DFT results

rhombohedral Ga₂In₃AsSb₄ in R3m, (0001) biaxial strain, ε = -2.4%
functional: DFT-PBEsol
strain normal to the (0001) plane: 1.490 %

monoclinic Zr₂HfN₃ in C2/m
functional: PET-OMat-S (machine-learned potential)
volume: 12 Å³/atom

tetragonal BiGaCu₂Se₄ in I4̄
functional: DFT-PBEsol
hole mass (harmonic mean over directions): 0.780 m_e

zinc blende CdS, (110) biaxial strain, ε = -1%
functional: DFT-PBEsol
lowest optical phonon at the zone centre (negative if imaginary): 237.2 cm⁻¹

hexagonal TiWSe₂Te₂ in P6̄m2
functional: r2SCAN+D3(BJ)
density: 7.564 g/cm³
mean distance to the nearest neighbour: 2.650 Å
lattice constant a: 3.465 Å
lattice constant c: 13.61 Å
mean distance from the Ti site to its 6 nearest neighbours: 2.732 Å

PbZrBr6 in P312
functional: rev-vdW-DF2
shear modulus (Hill average): 4.32 GPa
Young's modulus (Hill average): 11.40 GPa
elastic constant C11: 21.23 GPa
elastic constant C12: 11.71 GPa
elastic constant C13: 2.81 GPa

h-BN in P6₃/mmc, +2% (0001) biaxial strain, out-of-plane dimension fixed
functional: GFN1-xTB (tight binding)
remark: doubtful
hole mass (harmonic mean over directions): 1.302 m_e

triclinic Al₂Li₂SiGe₃O₁₂ in P1, under uniaxial strain of +1.6% in the [100] direction, other dimensions fixed
functional: DFT-PBE
remark: doubtful
hole mass (harmonic mean over directions): 2.671 m_e

monoclinic ordered W₀.₃₇₅Mo₀.₆₂₅ in C2, (001) biaxial strain, ε = -2.4%
functional: DFT-r2SCAN
lattice constant a: 5.340 Å
lattice constant b: 17.44 Å
lattice constant c: 2.797 Å
density: 13.91 g/cm³
mean distance to the nearest neighbour: 2.670 Å
shortest distance from W to its first shell of neighbours: 2.669 Å

monoclinic Rh₆FeB₃ in Cm
functional: DFT-PBE
largest spin moment on one atom: 2.730 μB

ordered GaSe₀.₂₅S₀.₇₅, freestanding sheet, uniaxially strained in-plane by +1.6%, normal to a shortest lattice vector
functional: HSE06@PBE
remark: doubtful
electron affinity: 3.6 eV

rhombohedral ordered Hg₀.₅Zn₀.₅Se in R3m
functional: PBE+D3(BJ)
remark: doubtful
shear modulus (Hill average): 17.42 GPa
Young's modulus (Hill average): 47.23 GPa
elastic constant C11: 78.09 GPa
elastic constant C12: 40.69 GPa
elastic constant C13: 38.69 GPa
elastic constant C33: 99.23 GPa

wurtzite SiC, (101̄0) biaxial strain, ε = +0.75%
functional: DFT-PBEsol
remark: without LO-TO splitting
highest zone-center phonon: 811 cm-1
experiment: unstrained SiC (3-layer polytype, F-43m): highest zone-centre phonon = 795 cm⁻¹ (Raman)

tetragonal B₄Sb₂AsP in P4̄2m
functional: DFT (LDA)
hole mass (harmonic mean over directions): 0.265 m_e

orthorhombic-I HfO₂ in Pbca
functional: HSE06@PBE
calculated smallest direct gap: 5.884 eV
experiment: HfO2 (phase not stated): smallest direct gap = 5.9 eV

orthorhombic TiSnO₄ in Cmmm
functional: DFT-PBE
volume: 12 Å³/atom

rhombohedral Zn₃Mg₂S₄Se in R3m, (0001) biaxial strain, ε = +3%
functional: PET-MAD-S 1.6 (machine-learned potential)
volume: 22 Å³/atom

monoclinic Pt₃S₂Se₄ in C2/m, ordered C2/m structure with 50% unlike-atom pairs
functional: r2SCAN+rVV10
remark: doubtful
density of states within about 0.2 eV of the Fermi level: 0.129 states/eV per atom

rhombohedral Nb₂AgNaO₆ in R3, under 2 GPa pressure
functional: GLLB-SC
remark: doubtful
electron effective mass: 1.12 m_e

fcc Pm
functional: DFT-r2SCAN
elastic constant C44: 27.48 GPa
Poisson's ratio (Hill average): 0.278
longitudinal speed of sound in a polycrystal: 2.911 km/s
transverse speed of sound in a polycrystal: 1.614 km/s
elastic Debye temperature: 164.4 K

hexagonal Li₂Ba in P6/mmm
functional: DFT-PBE
density of states within about 0.2 eV of the Fermi level: 0.785 states/eV per atom
mean Fermi velocity: 4.239 10⁵ m/s

trigonal MnCrP₂ in P3̄m1, in the CrMnAs₂ lattice
functional: DFT-r2SCAN
magnetic moment: 1.6 μB/atom

rhombohedral Al₂BiLaO₆ in R32
functional: DFT-PBEsol
lattice constant a: 5.356 Å
lattice constant c: 13.00 Å
density: 7.681 g/cm³
mean distance to the nearest neighbour: 2.007 Å
shortest distance from Al to its first shell of neighbours: 1.900 Å
longest distance from Al to its first shell of neighbours: 1.911 Å

trigonal GaAuTe₂ in P3m1, (0001) biaxial strain, ε = +1%
functional: DFT (LDA)
density of states within about 0.2 eV of the Fermi level: 0.352 states/eV per atom
energy relative to the unstrained cell: 1.602 meV/atom
mean in-plane stress, positive in tension: 0.940 GPa